- rhombohedral Ga3VO7 in R3m: an optimally tuned hybrid with spin-orbit coupling theoretical band-gap energy 5.9 eV
- orthorhombic SnSe2 in Fdd2: HSE06+D3 theoretical band-gap energy 2.4 eV [observed: SnSe2 (1T layered hexagonal (trigonal), P-3m1): band gap 1.0 eV (optical absorption)]
- trigonal SrBi2O6 in P-31m: HSEsol theoretical band-gap energy 3.0 eV [observed: optical gap 2.0 eV (diffuse reflectance)]
- tetragonal IrTaO4 in I4_1md: r2SCAN theoretical band-gap energy 1.4 eV